Calculated properties

* monoclinic PtPdNi$_2$Ge$_4$ [Pm], biaxially strained by -2% in the (001) plane: PBEsol (remark: doubtful: the average over energy may be far from the value at the Fermi level itself, and can even change the other way) DOS within ~0.2 eV of E$_F$ 0.317 states/eV per atom
* GeSiCSn [R3m]: r2SCAN+rVV10 lattice parameter a 3.332 Å, c 45.21 Å, density ρ 5.305 g/cc, mean nearest-neighbour (NN) spacing 2.135 Å
* hcp gold [P6$_3$/mmc]: EAM (force field) average volume per atom 17.0 Å³/atom; vs experiment: volume = 17.77 Å³/atom (diffraction)
* hexagonal boron nitride, biaxially strained by -1.2% in the (0001) plane: LDA calculated VBM–CBM gap 3.46 eV; vs experiment: unstrained BN (hexagonal, P63/mmc): band gap = 6.4 eV (approximate)
* H$_2$CdO$_2$, freestanding sheet, biaxial in-plane strain ε = -1%: PBEsol geometric thickness (center to center of the outermost atoms) 4.162 Å, shortest Cd–neighbor distance in the first coordination shell 2.296 Å, maximum first-shell Cd–neighbour separation r$_{max}$ 2.296 Å
* bcc molybdenum: PBEsol bulk modulus B$_0$ 277 GPa; vs experiment: bulk modulus = 261.2 GPa (bcc, polycrystal, 293 K)
* tetragonal MgAl$_2$PbO$_6$ [P4/mmm], at p = 1.5 GPa: r2SCAN lattice parameter a 3.687 Å, c 7.468 Å, density ρ 6.240 g/cc, mean nearest-neighbour (NN) spacing 1.988 Å, Mg-site bond length averaged over the 12 nearest neighbours 2.577 Å
* Fe3AlC [Pm-3m], on the lattice of Ti3AlC: PBEsol net magnetic moment μ 1.30 μB/atom
* cubic TiW [Pm$\bar{3}$m], biaxially strained by +1% in the (001) plane: PW91 calculated VBM–CBM gap 0.00 eV
* rhombohedral CuAlTi$_2$O$_6$ [R3], biaxially strained by -2.25% in the (0001) plane: r2SCAN+D3(BJ)-ATM softest optical mode frequency at q = 0 (negative if unstable) 107.5 cm-1
* trigonal Al$_3$P$_2$As [P3m1], uniaxially strained by +1% along [0001], zero transverse strain: PBEsol strain energy per atom 0.987 meV per atom, σ (uniaxial, tension positive) 1.552 GPa
* orthorhombic BiVSe$_4$ [Cmcm]: r2SCAN formation energy per atom -0.43 eV/atom